Computed values

DFT-PBEsol run on hexagonal Mo2AsP (P-6m2, hexagonal) finished: ρ(300 K) = 12.5 μΩ cm
DFT-r2SCAN run on AlB2-type tantalum diboride (P6/mmm, hexagonal) finished: ρ(300 K) = 11.7 μΩ cm [expt.: resistivity 37 μΩ cm (hexagonal)]
DFT-PBEsol run on hexagonal SrGa2 (strontium digallide) (P6/mmm, hexagonal) finished: ρ(300 K) = 30.6 μΩ cm
DFT-PBEsol run on α-Ti (P63/mmc), at 4.5 GPa finished: ρ(300 K) = 48.2 μΩ cm [expt.: Ti (P63/mmc) at ambient pressure: resistivity 40 μΩ cm (bulk value)]
DFT-PBEsol run on AlB2-type MgB2 (P6/mmm), at 10 GPa finished: ρ(300 K) = 4.6 μΩ cm [expt.: MgB2 (AlB2 type, P6/mmm) at ambient pressure: resistivity 8 μΩ cm (273 K)]
DFT-r2SCAN run on rock salt scandium monosulfide, +1.5% [110] uniaxial strain finished: ρ(300 K) = 36.4 μΩ cm [expt.: unstrained ScS (Fm-3m): resistivity 20 μΩ cm (300 K)]
DFT-r2SCAN run on gamma-titanium aluminide (P4/mmm, tetragonal) finished: ρ(300 K) = 17.1 μΩ cm [expt.: TiAl (phase not stated): resistivity 48.5 μΩ cm (fused sample)]
DFT-PBEsol run on tetragonal LaRhSi3 (I4mm, tetragonal) finished: ρ(300 K) = 28.0 μΩ cm